DFT results

We ran r2SCAN on Mn5Cr in No. 65 and found that its volume is 10.6 Å³ per atom.
We ran PBEsol on Ni3In2 in No. 164 and found that its volume is 15.2 Å³ per atom.
We ran r2SCAN on GaAlB2As4 in P1 and found that its volume is 18.2 Å³ per atom.
We ran rVV10 on C5H10N2O6 in No. 4 (under 2 GPa) and found that its volume is 8.0 Å³ per atom. Experimentally, C5H10N2O6 (P21) at ambient pressure has a volume of 9.01 Å³/atom (80 K, diffraction).
We ran HSE06 on In2SnGeO7 in No. 8 and found that its volume is 13.8 Å³ per atom.
We ran PBEsol on CsMg3CdP3 in No. 25 and found that its volume is 24.7 Å³ per atom.
We ran PET-OMat-S (machine-learned potential) on MnPt7 in I4/mmm (+2.25% uniaxial strain along [001]) and found that its volume is 15.5 Å³ per atom.
We ran PET-OMat-S (machine-learned potential) on TaMoIrRh in No. 47 and found that its volume is 15.4 Å³ per atom.
We ran r²SCAN-L on hexagonal HfB2 and found that its volume is 9.9 Å³ per atom. When it is measured, the volume is 9.90 Å³/atom (diffraction).
When CaRuPb2O6 in No. 148 (+4.5% [1-100] uniaxial strain) is calculated with r2SCAN, the volume is 14.0 Å³ per atom.
When ZrClI3 in No. 186 is calculated with r²SCAN+D3(BJ) (remark: doubtful: two programs disagree under rev-vdW-DF2), the volume is 44.6 Å³ per atom.
We ran SOGGA11 on beta-RbCuC2 (remark: doubtful: it relaxed to a cell whose proportions differ from the given one's by over 8%) and found that its volume is 31.2 Å³ per atom. In experiments on it, the volume is 24.47 Å³/atom (diffraction).
When KLaHf2O6 in No. 123 is calculated with MACE-MPA-0 (machine-learned potential), the volume is 14.0 Å³ per atom.
When SnPb4S5 in No. 166 is calculated with r2SCAN, the volume is 26.2 Å³ per atom.
When RaAgSH in No. 129 is calculated with rSCAN, the volume is 22.3 Å³ per atom.
We ran HSE06 on Ir2Rh4Al3Ga3 in Pmmm (+2.4% uniaxial strain along [100]) and found that its volume is 13.4 Å³ per atom.